- Hg2PCl2 (C2/m, #12): r²SCAN+rVV10 total magnetic moment per atom 0.0 μ_B/atom
- Hf in Cu at 445 °C and −0.8 GPa: our DFT code (LDA) (remark: positive pressure is hydrostatic tension) activation energy for vacancy–solute exchange 0.298 eV, relaxation volume of the solute 10.6 Å3, ν0 3.88 THz, log₁₀[D_solute/(cm² s⁻¹)] -14.78
- AlCuGeSe4 (I-4, #82): r²SCAN+rVV10 theoretical density 4.97 g/cm³, energy relative to the most stable decomposition products 19 meV/atom, cohesive energy (E_coh) 3.79 eV/atom; vs experimental value: AlCuGeSe4 (tetragonal): density 4.75 g/cm³
- BiCuYb (P63mc, #186): r²SCAN+rVV10 volume per atom 23 Å³/atom
- RaSeS (C2/m): r²SCAN+rVV10 theoretical density 5.86 g/cm³, energy relative to the most stable decomposition products 48 meV/atom, cohesive energy (E_coh) 4.02 eV/atom
- Tb2Al3C3H2 (P63/mmc, #194): a learned potential, on slabs that it relaxed and DFT didn't ⟨γ⟩_Wulff (MLIP-relaxed slabs, not DFT-relaxed) 1.48 J m-2, area fraction of the dominant facet family in the Wulff shape (MLIP-relaxed slabs, no DFT relaxation) 46 %, flatness of the equilibrium crystal shape from slabs relaxed with a machine-learning potential rather than DFT 1.75, equilibrium morphology elongation (slabs optimised with an ML potential, not with DFT) 1, sphericity Ψ of the Wulff construction from slabs optimized with a machine-learned interatomic potential and not with DFT 0.86
- CaBaSi (Pnma, #62): r²SCAN+rVV10 total magnetic moment per atom 0.0 μ_B/atom
- Si: silicon with 2 B added and 3 Si removed, in charge state −2, structure c65a17: DFT (r2SCAN) E_rel (start = 0) -0.26 eV
- ZnHgBiO3 (P2/m, #10): hybrid DFT (HSE06) theoretical electronic band gap 2.0 eV
- Tc2WAs (Fm-3m, #225): r²SCAN+rVV10 E_f 0.1 eV/atom
- SiO2: α-quartz with 2 C, 1 O and 2 H added, structure 342290: our DFT code (PBEsol) E_rel (start = 0) -7.62 eV
- olivine-type Ca2SiSe4: an estimate of Eu²⁺'s light (r²SCAN+U ΔSCF and a learned potential's force constants) estimated ΔE_Stokes(Eu²⁺) 0.41 eV, predicted full width at half maximum of Eu²⁺ emission at 300 K 248 meV
- BAs, doped with 10^18.78 cm⁻³ Be, grown at 900 °C with anion share 0.5 and 10^−1 bar of hydrogen, annealed at 700 °C: VASP (PBEsol with hybrid band edges) log10 p (cm^-3) 18.78, log₁₀(solubility/cm⁻³) 19.22, μ − μ_sat -0.208 eV
- Ru2ThGe2 (I4/mmm, #139): DFT (r2SCAN) total magnetic moment per atom 0.0 μ_B/atom
- RuLaPO (P4/nmm, #129), (102) surface plane: DFT (PBE) work function φ 3.6 eV
- SrNiSi3 (I4mm), (110) surface, no spin: DFT (r2SCAN) surface energy per unit area 1.0 J m-2